First-principles data

CaZnO2 (space group No. 156), ε_biax = -4.5% in the (11-20) plane, all other strains zero | LDA | mean distance to the nearest neighbour: 1.955 Å | shortest distance from Zn to its first shell of neighbours: 1.884 Å | longest distance from Zn to its first shell of neighbours: 1.995 Å
W4SeS7 (space group No. 8) | optB88-vdW (remark: doubtful) | electron effective mass: 0.55 electron masses
Cs3NaFe2F8 (space group No. 5) | r2SCAN | magnetic moment: 0.57 μB per atom
Fe5SiC2 (space group Fmm2) | PBE | formation energy: 0.09 eV per atom
YSc2AlN4 (space group No. 67) | PET-OMAD-S (machine-learned potential) | transverse speed of sound in a polycrystal: 5.490 km/s | elastic Debye temperature: 801.5 K
InGaAlN3 (space group No. 8) | SCAN (remark: doubtful) | hole mass (harmonic mean over directions): 0.458 m_e
FeSi-type RuSi (space group P213) | PBEsol | Poisson's ratio (Hill average): 0.294 | longitudinal speed of sound in a polycrystal: 6.746 km/s | transverse speed of sound in a polycrystal: 3.644 km/s | elastic Debye temperature: 516.4 K
rock-salt GeC (space group Fm-3m), -3% biaxial strain in the (001) plane | LDA | lowest optical phonon at the zone centre (negative if imaginary): -268.5 cm⁻¹
Cd4SeTe3 (space group No. 8), +1.2% biaxial strain parallel to (100) | mBJ | electron effective mass: 0.16 electron masses
LiBSe2 (space group P3m1), +3% biaxial strain in the (0001) plane | MACE-MPA-0 (machine-learned potential) | energy relative to the unstrained cell: 8.468 meV/atom | mean in-plane stress, positive in tension: 2.369 GPa
HfSn3O8 (space group No. 12) | PBEsol | volume: 12.3 Å³ per atom
InGa2Al3Sb6 (space group Pm) | PBEsol | electron effective mass: 0.04 electron masses
I-AuBr (space group I41/amd), +1.2% shear strain between [001] and [100] | PBE+D3(BJ) | hole mass (harmonic mean over directions): 0.417 m_e | energy relative to the unstrained cell: 0.004 meV/atom | shear stress: 0.004 GPa
zirconium monocarbide (space group No. 216), keeping the SnC lattice | r²SCAN+rVV10 | bulk modulus: 168 GPa; vs experiment: unstrained ZrC (Fm-3m): bulk modulus 220 GPa (single crystal, 298 K)
TiSiO4 (space group Cmmm), -2.25% uniaxial strain along [100], other dimensions held | GW (G0W0@PBE) | calculated smallest direct gap: 2.751 eV
SnGeS3Se (space group No. 1) | SevenNet-l3i5 (machine-learned potential) | shear modulus (Hill average): 8.67 GPa | Young's modulus (Hill average): 21.35 GPa | Poisson's ratio (Hill average): 0.231 | longitudinal speed of sound in a polycrystal: 2.679 km/s | transverse speed of sound in a polycrystal: 1.584 km/s | elastic Debye temperature: 169.4 K
Ti4CN3 (space group No. 47), -1% biaxial strain parallel to (010) | PET-MAD-S 1.6 (machine-learned potential) | volume: 9.6 Å³ per atom
defect chalcopyrite cadmium selenogallate, -2% biaxial strain parallel to (001) | LDA | hole mass (harmonic mean over directions): 0.273 m_e
SnGe3Se4 (space group Cm) | PBE | volume: 25.2 Å³ per atom
HgSn2ZnO4 (space group P4/nmm) | LDA (remark: doubtful: it includes the strain energy of another functional's geometry) | formation energy: -1.25 eV per atom
WMoS2Te2 (space group No. 187) | PBE+D3(BJ) | formation energy: -0.55 eV per atom
Zn2AsBr (space group No. 156), +3% biaxial strain parallel to (11-20) | PET-MAD-S 1.6 (machine-learned potential) | volume: 26.8 Å³ per atom
TiSSe, nanosheet, uniaxial strain εyy = -2.4%, y in-plane and ⊥ shortest lattice vector | PBEsol | transverse strain in the plane: 0.530 %
Pt4ZrSe10 (space group P-3m1) | PBE+D3(BJ) | density of states within about 0.4 eV of the Fermi level: 0.225 states/eV per atom
PbZnO2 (space group No. 99), +2.4% uniaxial deformation along [110] | HSE06@PBE | calculated smallest direct gap: 3.008 eV
hexagonal Ge2Sb2Te5 (space group P-3m1), +2% uniaxial strain along [1-100], other dimensions held | PBE0@PBE | calculated smallest direct gap: 1.024 eV; vs experiment: unstrained Ge2Sb2Te5 (hexagonal, P-3m1): optical gap 0.5 eV
Ge7Si (space group No. 156) | r2SCAN | elastic Debye temperature: 396.6 K
In3GaP4 (space group No. 6) | HSEsol | calculated band gap: 1.23 eV; vs experiment: In0.75Ga0.25P (P63mc): band gap 1.6 eV (nanostructure, 10 K, photoluminescence assigned to band-to-band emission)
L10 AuCu (space group No. 123), -1% biaxial strain parallel to (001) | EAM (force field) | lowest optical phonon at the zone centre (negative if imaginary): 144.7 cm⁻¹
TaNiSi (space group No. 216) | PBEsol | formation energy: -0.38 eV per atom
In5AlN6 (space group No. 8), at 5 GPa | PBEsol | calculated band gap: 0.25 eV
GaB4P5 (space group No. 8), -1.2% biaxial strain parallel to (001) | PBEsol | volume: 12.7 Å³ per atom